Computed values

At the r²SCAN level, AgGeF3 [Pbca] shows a formation energy from the elements of -1.92 eV per atom. According to r2SCAN+U+rVV10, Bi2CuCoO6 [P1] has a formation energy from the elements of -1.16 eV per atom. According to r²SCAN, TmB13C [Ima2] has an atomic volume of 7.8 Å3/atom. According to r²SCAN, Mn2PtAl [I4/mmm] has a net magnetic moment μ of 0.00 Bohr magnetons per atom. According to r²SCAN, La4YTi4N10 [C2/m] has an atomic volume of 14.8 Å3/atom. At the r2SCAN+rVV10 level, Mg2BN2F [R-3m] shows a crystallographic density Dx of 2.27 g/cm^3, a ΔE vs. competing phases of 67 meV/atom and an E_coh of 5.18 eV per atom. In the lab, SrNiF6 (R-3m) shows a volume of 12.02 Å³/atom (diffraction). At the r²SCAN level, SrNiF6 [R-3] shows an atomic volume of 13.4 Å3/atom. According to r²SCAN, a (01-12)-oriented surface of ScTi4Co3Pd12 [R3m] has a surface energy σ of 1.83 J/m². According to r2SCAN+U+rVV10, CdMn2WO6 [P-1] has a computed lowest direct bandgap of 1.87 eV. At the r²SCAN level, a (0001)-oriented surface of W2Be2C3 [P63/mmc] shows a surface energy σ of 1.41 J/m². According to HSE06, ZrAuTl [P63/mmc] has a computed bandgap energy of 0.00 eV. According to r²SCAN, MgNiH2 [P4/mmm] has an average H2 desorption energy for complete release of 0.75 eV per molecule and a theoretical gravimetric H2 release capacity of 2.37 %.